{"formula": "NaAlP2Se3S3", "sg": "P1, No. 1", "xc": "PET-OMat-S+D3(BJ) (machine-learned potential)", "remark": "without LO-TO splitting", "ω_max(Γ) [cm^-1]": 530}
{"formula": "CuPt", "sg": "R-3m", "xc": "SevenNet-l3i5 (machine-learned potential)", "remark": "without LO-TO splitting", "ω_max(Γ) [cm^-1]": 245}
{"formula": "Cd2SnO4", "sg": "Pbam", "case": "-1.2% biaxial strain in the (100) plane", "xc": "PBEsol", "remark": "without LO-TO splitting", "ω_max(Γ) [cm^-1]": 591}
{"formula": "NiAl2", "sg": "Fm-3m, No. 225", "xc": "PET-OMat-S (machine-learned potential)", "remark": "without LO-TO splitting", "ω_max(Γ) [cm^-1]": 298}
{"formula": "CaMgSe2", "sg": "P4/mmm, No. 123", "xc": "r2SCAN", "remark": "without LO-TO splitting", "ω_max(Γ) [cm^-1]": 242}
{"formula": "MnAl", "sg": "Pm-3m, No. 221", "xc": "PBEsol", "remark": "without LO-TO splitting", "ω_max(Γ) [cm^-1]": 347}
{"formula": "BaCaSbF", "sg": "P4/nmm, No. 129", "xc": "r2SCAN", "remark": "without LO-TO splitting", "ω_max(Γ) [cm^-1]": 237}
{"formula": "In4N2PAs", "sg": "I-42m", "xc": "PBEsol", "remark": "without LO-TO splitting", "ω_max(Γ) [cm^-1]": 459}
{"formula": "Ti2Pt2GePb", "sg": "R3m", "xc": "r2SCAN", "remark": "without LO-TO splitting", "ω_max(Γ) [cm^-1]": 288}
{"formula": "CuSn2As3", "sg": "Cc, No. 9", "xc": "r2SCAN", "remark": "without LO-TO splitting", "ω_max(Γ) [cm^-1]": 234}
{"formula": "TaS2", "sg": "R-3m, No. 166", "case": "uniaxial strain ε = -2.4% along [1-100]", "xc": "optPBE-vdW", "remark": "without LO-TO splitting", "ω_max(Γ) [cm^-1]": 365, "measured": "unstrained TaS2 (2H, P63/mmc): highest zone-centre phonon 400 cm⁻¹ (Raman spectroscopy)"}
{"formula": "LiSb3O4Cl2", "sg": "Amm2, No. 38", "case": "+3% isotropic strain within the (100) plane", "xc": "MACE-MPA-0 (machine-learned potential)", "remark": "without LO-TO splitting", "ω_max(Γ) [cm^-1]": 551}
{"formula": "MgZn3S2Se2", "sg": "R3m, No. 160", "xc": "r2SCAN", "remark": "without LO-TO splitting", "ω_max(Γ) [cm^-1]": 381}
{"formula": "Pb3Sn2S2Se3", "sg": "R3m, No. 160", "case": "(11-20) biaxial strain, ε_∥ = -1.5%, ε_⊥ = 0", "xc": "r2SCAN", "remark": "without LO-TO splitting", "ω_max(Γ) [cm^-1]": 228}
{"formula": "InB5P4As2", "sg": "P3m1", "xc": "PBEsol", "remark": "without LO-TO splitting", "ω_max(Γ) [cm^-1]": 776}
{"formula": "BaPdH6", "sg": "R-3m, No. 166", "xc": "HSE06", "remark": "without LO-TO splitting", "ω_max(Γ) [cm^-1]": 2040}
{"formula": "1T-TiS2", "case": "[1-100]–[11-20] shear strain: +1.2%", "xc": "GFN1-xTB (tight binding)", "remark": "without LO-TO splitting", "ω_max(Γ) [cm^-1]": 312}
{"formula": "Ca2Pt2Cd", "sg": "Immm, No. 71", "xc": "HSE06", "remark": "without LO-TO splitting", "ω_max(Γ) [cm^-1]": 217}
{"formula": "ScRh3", "sg": "P63/mmc, No. 194", "xc": "LDA", "remark": "without LO-TO splitting", "ω_max(Γ) [cm^-1]": 260}
{"formula": "Cu2CrBr6", "sg": "R-3, No. 148", "xc": "r2SCAN+rVV10", "remark": "without LO-TO splitting", "ω_max(Γ) [cm^-1]": 273}
{"formula": "CaY3Pt4Mg2", "sg": "C2, No. 5", "xc": "r2SCAN", "remark": "without LO-TO splitting", "ω_max(Γ) [cm^-1]": 314}
{"formula": "Rh2ZnIn", "sg": "P4/mmm, No. 123", "case": "keeping the Rh2ZnAl lattice", "xc": "PBEsol", "remark": "without LO-TO splitting", "ω_max(Γ) [cm^-1]": 265}
{"formula": "Mg3Ta2O8", "sg": "R-3m, No. 166", "xc": "PET-OMAD-S+D3(BJ) (machine-learned potential)", "remark": "without LO-TO splitting", "ω_max(Γ) [cm^-1]": 886}
{"formula": "CuGa3As2Te2", "sg": "P-4m2, No. 115", "xc": "HSE06", "remark": "without LO-TO splitting", "ω_max(Γ) [cm^-1]": 262}